When ordered Mg0.5Cd0.5Sn2O3 (#6) (biaxially strained by +1% in the (001) plane) is calculated with r2SCAN+D3(BJ), the longest distance from Mg to its first shell of neighbours is 2.044 Å and the strain normal to the (001) plane is -1.124 %.

We ran r2SCAN on FePt2Zn (#123) (biaxially strained by -1.2% in the (001) plane) and found that its calculated band gap is 0.00 eV.

When CrMg2N4Ta (#10) is calculated with TASK, the largest spin moment on one atom is 2.946 μB.

We ran r2SCAN on Mn3Zr5 (#123) (same cell size and shape as Ta5Mn3) and found that its density of states within about 0.2 eV of the Fermi level is 0.768 states/eV per atom.

We ran PBEsol+U on ordered BeZnS0.5Te1.5 (#25) and found that its mean electron mass is 0.34 m_e.

We ran PBEsol on FeMn3Pd4 (#10) (biaxially strained by +1% in the (001) plane) and found that its lattice constant a is 4.545 Å, its lattice constant b is 2.872 Å, its lattice constant c is 8.917 Å, its density is 9.427 g/cm³, its mean distance to the nearest neighbour is 2.649 Å and its shortest distance from Pd to its first shell of neighbours is 2.635 Å.

In experiments on GaLaO3 (Pnma), the band gap is 4.4 eV. We ran HSE06+D3 on GaLaO3 (#221) and found that its calculated band gap is 4.77 eV.

Experiment gives TaS2 (Fmm2) at ambient pressure a volume of 35.06 Å³/atom (diffraction). We ran vdW-DF-cx on TaS2 (R-3m) (at 6 GPa) and found that its volume is 17.5 Å³/atom.

We ran HSE06+D3(BJ) on Hf2NbSe6 (#12) (same cell size and shape as Hf2VSe6) and found that its density of states within about 0.2 eV of the Fermi level is 0.236 states/eV per atom.

We ran HSE06 on ordered Sr0.5Ca0.5Ni2F6 (#12) (biaxially strained by -1% in the (001) plane) and found that its lattice constant a is 11.32 Å, its lattice constant b is 9.014 Å, its lattice constant c is 5.295 Å, its density is 4.077 g/cm³, its mean distance to the nearest neighbour is 2.039 Å and its shortest distance from F to its first shell of neighbours is 1.984 Å.

We ran PBEsol on ordered Cd0.25Hg0.5Zn0.25Te (#160) and found that its density of states within about 0.2 eV of the Fermi level is 0.474 states/eV per atom.

When Ruddlesden-Popper Ba2O4Zr (+1% [001] uniaxial strain) is calculated with HSE06, the mean transverse strain is -0.241 %.